DFT results

compound & symmetry & system & expt. & method & remark & result \\
\hline
ZnSnO3 & C2/m, monoclinic & - & - & MACE-MPA-0 (machine-learned potential) & - & Voigt–Reuss–Hill shear modulus 60.67 GPa; modulus of elasticity (Hill average) 154.3 GPa; Poisson's ratio (Voigt–Reuss–Hill average) 0.271; longitudinal acoustic velocity (polycrystalline average) 5.763 km/s; isotropic aggregate VS 3.228 km/s; Debye temperature ΘD from the average sound velocity 452.2 K \\
Al3Sb2P(110) slab & Cmc2_1, orthorhombic & slab thickness = 12.5 Å & - & HSE06 & - & E_vac − E_CBM 3.70 eV \\
BN & P-6m2, hexagonal & - & BN (hexagonal (layered), P63/mmc): smallest direct gap = 6.42 eV (film, 300 K, photocurrent excitation spectroscopy) & HSEsol & - & calculated direct gap Eg,dir 5.792 eV \\
Mg2AgLa & Fm-3m & - & - & PBEsol & - & volume 23.0 Å^3/atom \\
Cs4BiNbBr3Cl9 & Cm, monoclinic & - & - & PBE & - & volume 38.7 Å^3/atom \\
NaSb & P21/c & (001) surface, 5.6 Å film & bulk NaSb (monoclinic, P21/c): band gap = 0.8 eV (approximate) & HSE06@PBE & - & calculated bandgap energy 1.67 eV \\
Si2As2O & Cmc2_1, orthorhombic & - & - & PBE+D3 & - & volume 20.1 Å^3/atom \\
HfCoNiSi2 & I-4m2 & (100) surface, 5.5 Å film & - & PBEsol & doubtful: the cell's symmetry or starting geometry may have kept it from a lower structure & D(E) averaged from about 0.2 eV below to about 0.2 eV above EF 0.998 states/eV per atom \\
FePt2Ni & P4/mmm, tetragonal & - & a = 3.871, c = 3.635 Å (ferronickelplatinum) & PBEsol & - & a-axis length 3.812 Å; unit-cell edge length c 3.634 Å \\
marcasite-type RuSb2 & Pnnm, orthorhombic & neutral interstitial N atom, +0.8% biaxial (001) strain, 24-atom supercell, Ru-rich conditions & - & PET-OMat-S (machine-learned potential) & - & defect formation energy 2.38 eV \\
K2Na2AsCl & Pmn2_1, orthorhombic & - & - & PBEsol & - & calculated bandgap energy 0.00 eV \\
hexagonal La2O2S & P-3m1, trigonal & - & - & PBE & - & calculated direct gap Eg,dir 3.237 eV \\
NbWS4 & Pmmn, orthorhombic & two-dimensional (2D) nanosheet, thickness of 2 layers & - & PBE+D3(BJ) & - & workfunction 5.92 eV \\
HfZrS4 & P2/m, monoclinic & - & - & PBE+D3(BJ) & - & E_form -1.70 eV per atom \\
Ga4Se3S & P3m1 & - & - & PBE+D3(BJ) & - & a-axis length 3.731 Å; unit-cell edge length c 15.71 Å \\
TaW3(110) slab & Fm-3m, cubic & slab thickness = 9.0 Å & - & SevenNet-l3i5 (machine-learned potential) & - & E_surf 3.08 J/m2 \\